DFT results

We ran PBEsol+D3 on a 2D slab of Ga2Te5 (Cmc21) (1 monolayer) and found that its calculated lowest direct band-gap energy E_dir is 0.957 eV. Measurements on Ga2Te5 (I4/m) find a smallest direct gap of 1.36 eV (film, optical absorption corrected for scattering).
When Mo5V4Ta (P4/mmm) is calculated with TASK, the near-Fermi-level density of states (DOS, window half-width ≈ 0.2 eV) is 0.717 states/eV per atom.
When AlIrLu(10-10) surface (P-62m) (slab thickness = 12.0 Å) is calculated with PBEsol, the E_surf is 1.81 J m⁻².
When Re substituting for Si (site 2 of 3) in orthorhombic BaSi2 (Pnma) (1 in 16) is calculated with AM05, the total spin magnetic moment of the cell is 0.991 μB and the maximum atom-resolved spin moment is 0.563 μB.
When a neutral Pd vacancy (next to 4 Au, 4 In and 6 Pd) in Pd5AuIn4 (P4/mmm) (40-atom cell, from the pure elements) is calculated with PET-OMat-S (machine-learned potential), the E_f is 0.77 eV.
When AlMoSr4O8 (Cmmm) is calculated with r²SCAN+D3(BJ), the near-Fermi-level density of states (DOS, window half-width ≈ 0.4 eV) is 0.170 states/eV per atom and the spin polarization near EF is 94.95 %.
We ran HSE06 on Co6Fe5Si(001) surface (Immm) (slab thickness = 11.8 Å) and found that its calculated electronic band gap is 0.00 eV.
We ran PBEsol on a nickel dopant on a rhodium site (NiRh) in Co2RhTa (P4/mmm) (12.5% Ni-doped) and found that its near-Fermi-level density of states (DOS, window half-width ≈ 0.4 eV) is 0.943 states/eV per atom.
When a neutral Mo vacancy in KFeMo2O8 (P-3) (36-atom cell) is calculated with r2SCAN (remark: doubtful: two programs disagree under PBEsol), the calculated maximum gap around the Fermi energy is 1.112 eV.
When the (100) surface of La2GeS5 (Pbam) (3.9 Å film) is calculated with SevenNet-l3i5 (machine-learned potential), the E_surf is 0.54 J m⁻².
We ran r2SCAN on Sb substituting for As (next to 1 Al and 3 Ga) in Ga3Al3P4As2 (Pm) (1 in 4) and found that its a-axis lattice constant is 6.830 Å, its lattice parameter b is 3.944 Å, its c-axis length is 9.641 Å, its average distance from the impurity site to the 4 nearest atoms is 2.561 Å and its ΔV_atom/V_atom is 2.146 %.
We ran LDA on a rhodium dopant on a germanium site (RhGe) in α-quartz GeO2 (P3121) (16.7% Rh-doped) (remark: doubtful) and found that its calculated maximum gap around the Fermi energy is 0.490 eV. Experimentally, undoped GeO2 (hexagonal, quartz type, P3121) has a band gap of 6.6 eV.